Computed values

Crystal	Symmetry	Case	Method	Remark	Result	experiment
C54 TiSi₂	Fddd	biaxial ε∥ = -1.2%, (001) plane	PET-OMAD-S (machine-learned potential)	-	strain energy 3.826 meV atom⁻¹; average in-plane stress (σxx + σyy)/2 (tensile > 0) -3.779 GPa	-
hexagonal InAlO₃	P6₃/mmc	P = 3 GPa	rev-vdW-DF2	-	calculated direct band gap 2.765 eV	-
tetragonal Hf₂ZrTiSe₈	I4̄2m	-	DFT (PBE)	-	calculated direct band gap 0.336 eV	-
CdZnSi2O6	R3	-	HSE06@PBE	-	calculated direct band gap 4.960 eV	-
olivine LiMnPO₄	-	-	DFT (PBE)	-	highest spin moment of any atom 4.527 μ_B	ordered moment 4.29 μB (olivine, for Mn)
trigonal ScCuS₂	P3m1	-0.8% strain applied along the [0001] axis	DFT (PBEsol)	-	static dielectric constant ε0 19.8	-
Zn3InAlO6	R3m	-0.5% biaxial strain in the (0001) plane	PET-OMat-S (machine-learned potential)	-	strain energy 0.443 meV atom⁻¹; average in-plane stress (σxx + σyy)/2 (tensile > 0) -1.225 GPa	-
Sb2Se3	-	sheet	HSE06 hybrid DFT	-	ionization potential 5.72 eV	-
CoNi3O4	Cmmm	+3% uniaxial strain along [001]	PET-OMat-S (machine-learned potential)	-	cell volume per atom 9.7 A^3/atom	-
monoclinic Y₂GaInN₄	Cm	-	DFT-LDA	doubtful: it includes the strain energy of another functional's geometry	enthalpy of formation -1.05 eV atom⁻¹	-
tetragonal LiBiO₂	P4mm	biaxial ε∥ = +4.5%, (100) plane	vdW-DF2	doubtful: the cell's symmetry or starting geometry may have kept it from a lower structure	strain energy -1.510 meV atom⁻¹; average in-plane stress (σxx + σyy)/2 (tensile > 0) -0.028 GPa	-
RuPdGe2	P21	-	MACE-MPA-0 (machine-learned potential)	-	cell volume per atom 14.9 A^3/atom	-